Calculated properties

- trigonal ordered Mg0.5Zn0.5O in P3m1, +1% (0001) biaxial strain: PET-OMat-S (machine-learned potential) volume per atom 12 Å³/atom
- orthorhombic ordered Hf0.5Ti0.5B2 in Immm: PBEsol volume per atom 9 Å³/atom
- rhombohedral ordered Zn0.5Cd0.5SnO3 in R3: r2SCAN volume per atom 12 Å³/atom
- Zn5Hg3S8 in P3m1: PET-OMat-S (machine-learned potential) volume per atom 23 Å³/atom
- orthorhombic Rb2Pd3Se4 in Fmmm: rev-vdW-DF2 volume per atom 27 Å³/atom
- pyrite-type platinum diantimonide, -0.75% (001) biaxial strain: mBEEF volume per atom 22 Å³/atom; vs measured: unstrained PtSb2 (Pa-3): volume = 22.28 Å³/atom (diffraction)
- TaGaSeCl4 in C2: r²SCAN+SOC volume per atom 28 Å³/atom
- rhombohedral ordered CdSe0.75Te0.25 in R3m: Stillinger-Weber (force field) volume per atom 29 Å³/atom
- orthorhombic SnPbSeTe in Pmn21: r²SCAN+rVV10 volume per atom 31 Å³/atom
- monoclinic Mg2ZrO4 in C2/m: OFR2 volume per atom 13 Å³/atom
- VNiIrPt in Pmmm: MACE-MPA-0 (machine-learned potential) volume per atom 14 Å³/atom
- orthorhombic ordered PbSe0.75Te0.25 in Imm2: PBEsol volume per atom 36 Å³/atom